Computed values

| Formula | Symmetry | Method | Calculated bandgap [eV] | experiment |
|---|---|---|---|---|
| PdSeO3 | C2/m | HSE06 | 2.2 | PdSeO3 (P21/m): optical gap = 2.71 eV (nanostructure, 2 layers, UV-vis absorption) |
| NaRhS2 | R3m | HSE06 | 2.0 | - |
| Tl2MgSiSe4 | I-42m | an optimally tuned hybrid with spin-orbit coupling | 1.2 | - |
| Ca8Sb4H2O | I4/mmm | HSE06 | 1.4 | - |